Simulation summary

crystal; symmetry; system; functional; remark; result; observed
ZrFe4Si2; Pnnm; double counting: fixed, bands: r2scan, kelvin: 600; r2SCAN+DMFT at 600 K with a fixed double counting; -; magnetic ions' share of the states at the poorer edge of the gap by DMFT, taken as 0 if there is no gap or a wide band sets it 0.00 %; -
NiScRhO5; Cc; -; DFT-HSE06; -; "calculated least direct gap 1.12 eV; density 5.44 g/cm³"; -
LaAgRuO4; P21/c; -; DFT-r2SCAN; -; "largest atomic moment 0.88 μB; magnetisation 0.00 T; lead of parallel spins over the best other order -15 meV per magnetic atom"; -
WSe2; P31m; -; r2SCAN+rVV10; -; formation energy -0.46 eV per atom; WSe2 (P63/mmc): formation enthalpy -190 kJ/mol (at 298 K)
spinel-type Fe2AlO4; -; -; r2SCAN+U; -; lead of the best altermagnetic order over the best other -9.7 meV per magnetic atom; -
Sn2TaO6; P-31c; -; r2SCAN+rVV10; -; volume 12.5 Å³ per atom; -
P2O2Te; P1; -; r2SCAN+rVV10; -; formation energy -1.15 eV per atom; -
BaSm2MnHPO2F2; R3m; (11-20) surface; DFT-r2SCAN; 4f levels left out; ionization energy 3.25 eV; -